WTaS2Se2 (P-6m2) / rVV10 / elastic modulus C33: 58.91 GPa / elastic modulus C44: 10.44 GPa / VRH Poisson's ratio: 0.270
AgMn2GaTe4 (I-42m) / r²SCAN / effective mass of electrons: 0.71 m_0
MoNi6Zn (P4/mmm) / r²SCAN-L (remark: doubtful: the average over energy may be far from the value at the Fermi level itself, and can even change the other way) / density of states within about 0.2 eV of the Fermi energy: 0.429 states/eV per atom
Ti5Pd (Cmmm) / EAM (force field) / VRH shear modulus G: 29.73 GPa / modulus of elasticity (Hill average): 82.69 GPa / VRH Poisson's ratio: 0.391 / polycrystalline longitudinal elastic wave velocity v_l: 5.507 km s⁻¹ / shear sound speed (polycrystalline): 2.333 km s⁻¹ / θ_D^el: 302.4 K
Ga2SbTeSe3 (Cm) / LDA (remark: doubtful: it includes the strain energy of another functional's geometry) / ΔH_f: -0.3 eV per atom
V4PdZn (P4/mmm) / PBEsol (remark: without LO-TO splitting) / highest phonon wavenumber at q = 0 (without LO–TO splitting): 312 cm⁻¹
Ag2PS3 (Imm2), on the lattice of Ag2AsS3 / r²SCAN / density of states within about 0.2 eV of the Fermi energy: 0.499 states/eV per atom
W5Ru (Cmmm) / PET-OMat-S (machine-learned potential) / ΔH_f: 0.1 eV per atom
Ru5Ge2Si3 (P4/mmm) / rev-vdW-DF2 / density of states within about 0.2 eV of the Fermi energy: 0.153 states/eV per atom
BaMgAg2Si (I-4m2), at the lattice parameters of BaMgAg2Al / HSE06 / lowest optical-branch frequency at the BZ center (negative for an imaginary mode): 57.37 cm⁻¹
CaHgNi4 (F-43m) / LAK (remark: doubtful: the cells may be in different spin or electronic states, so their differences needn't come from the stated change) / ΔH_f: 0.1 eV per atom
Sn3Si5GeC3 (Cm) / HSE03 / mean atomic volume: 18 A^3/atom
aluminium antimonide (P42/mnm) / PBEsol / mean atomic volume: 31 A^3/atom; vs experiment: AlSb (F-43m): volume 28.86 Å³/atom (diffraction)
Ge2Si (Imm2) / PBEsol / calculated energy gap: 0.4 eV
Ru4CN2O (P2/m) / PBEsol (remark: without LO-TO splitting) / highest phonon wavenumber at q = 0 (without LO–TO splitting): 552 cm⁻¹
Hf2NbVN2 (Pm) / HSE06 (remark: doubtful: it includes the strain energy of another functional's geometry) / ΔH_f: -1.1 eV per atom
FrPdH (Cmcm) / PBEsol / mean atomic volume: 26 A^3/atom
In3Sn2GeSb3 (R3) / PBEsol / polycrystalline longitudinal elastic wave velocity v_l: 3.156 km s⁻¹ / shear sound speed (polycrystalline): 1.644 km s⁻¹ / θ_D^el: 182.1 K
Ga4TeS3 (P3m1), (0001) biaxial strain, ε = -2.25% / ωB97X / calculated energy gap: 4.8 eV
ZnHg3Se4 (I-42m) / PBEsol / VRH shear modulus G: 17.13 GPa / modulus of elasticity (Hill average): 46.53 GPa / elastic modulus C11: 67.46 GPa / elastic modulus C12: 48.21 GPa / elastic modulus C13: 48.17 GPa / elastic modulus C33: 67.18 GPa
VAg4 (C2/m) / PBEsol / mean atomic volume: 16 A^3/atom
Mg2SSe (P3m1) / LDA / mean atomic volume: 23 A^3/atom
Ca2Al3 (Fdd2) / PBEsol / lowest optical-branch frequency at the BZ center (negative for an imaginary mode): 113.5 cm⁻¹ / electron-phonon coupling parameter: 0.327 / electronic MFP λ_e (T = 300 K): 5.563 nm
Mg7In (P-6m2) / PBEsol / mean atomic volume: 22 A^3/atom